DFT results

compound; space group; system; functional; theoretical largest gap near E_F [eV]; theoretical highest occupied to lowest unoccupied eigenvalue gap [eV]; experiment
Ga2SeTe2; Cc; Cl substituting for Se, 1 in 6; hybrid DFT (HSE06); 1.082; 0.000; undoped Ga2SeTe2 (defect zincblende, vacancies without long-range order, F-43m): band gap 1.27 eV (optical transmission and reflectance)
trigonal Hg3Zn5S3Se5; P3m1; gallium-on-mercury substitution (Ga_Hg) (next to 4 S), 1 in 9; hybrid DFT (HSE06); 0.554; 0.000; -